Simulation summary

## Mn2HgSi (Pmmm), on the lattice of Mn2HgGe
r²SCAN results
density of states within about 0.2 eV of the Fermi energy: 0.564 states/eV per atom
mean Fermi speed: 4.052 10⁵ m/s
spin polarization near EF: -45.58 %
largest local spin magnetic moment μ_spin: 3.474 μB

## Co₄Ir₂NbW (Amm2)
PET-OMat-S (machine-learned potential) results
wavenumber of the lowest-lying optical phonon at the Brillouin zone centre (negative if imaginary): 98.42 cm-1

## ordered Hf₀.₂₅Zr₀.₇₅Se₂ (P3̄m1), +1.5% (0001) biaxial strain, out-of-plane dimension fixed
GFN1-xTB (tight binding) results
remark: doubtful: it relaxed to a cell whose proportions differ from the given one's by over 8%
energy relative to the unstrained structure: 3.773 meV per atom
direction-averaged in-plane stress σip (positive for tension): 1.577 GPa

## ZnMgPI (P3m1)
LDA results
mean atomic volume: 26 Å^3/atom

## GaNi₂Ru (Fm3̄m)
GGA-PBE results
density of states within about 0.2 eV of the Fermi energy: 1.438 states/eV per atom
mean Fermi speed: 1.621 10⁵ m/s
spin polarization near EF: -44.96 %
largest local spin magnetic moment μ_spin: 0.718 μB

## AlGaAsSb (P3m1), +2% (0001) biaxial strain, out-of-plane dimension fixed
SCAN results
hole eff. mass (directional harmonic avg.): 0.137 mₑ

## Al₂GaN₂P (P2₁), [100] axis strained uniaxially by +1%
GGA-PBE results
lattice parameter a: 5.914 Å
b-axis lattice constant: 5.463 Å
c-axis lattice parameter: 5.863 Å
ρ: 3.690 g/cm³
mean NN distance: 2.008 Å
shortest P nearest-neighbour distance: 2.341 Å

## NbCrN₂ (R3̄m)
GGA-PBEsol results
net magnetic moment μ: 0.5 μ_B/atom

## hexagonal GaN, +0.75% (0001) biaxial strain
vdW-DF2 results
remark: without LO-TO splitting
highest optical phonon frequency at Γ: 609 cm-1
experimental value: unstrained GaN (P63mc): highest zone-centre phonon 692 cm⁻¹ (300 K, inelastic x-ray scattering)

## MnCaO₃ (R3̄)
PBEsol+U results
calculated band-gap energy: 2.4 eV
experimental value: MnCaO3 (Pnma): band gap 1.55 eV (onset of optical conductivity)

## BeLiAs (P4/nmm), +2.25% (110) biaxial strain
GGA-PBE results
low-frequency dielectric constant: 17

## WP (P6₃mc)
GGA-PBE results
density of states within about 0.2 eV of the Fermi energy: 0.660 states/eV per atom
mean Fermi speed: 4.384 10⁵ m/s

## MoSi₂C₃ (P6₃mc)
PET-OMat-S (machine-learned potential) results
B0: 203 GPa

## Ge3Sn (R3m), -1.5% uniaxial strain along [11-20]
GGA-PBE results
density of states within about 0.2 eV of the Fermi energy: 0.074 states/eV per atom
energy relative to the unstrained structure: 1.670 meV per atom
applied uniaxial stress (σ > 0 for tension): -1.286 GPa

## ordered NiGe₀.₁₂₅Si₀.₈₇₅ (Pm), [001] axis strained uniaxially by +3.6%
GFN1-xTB (tight binding) results
remark: doubtful: it relaxed to a cell whose proportions differ from the given one's by over 8%
energy relative to the unstrained structure: 3.056 meV per atom
applied uniaxial stress (σ > 0 for tension): 1.755 GPa

## WSeTe (P-6m2)
LDA results
hole eff. mass (directional harmonic avg.): 0.572 mₑ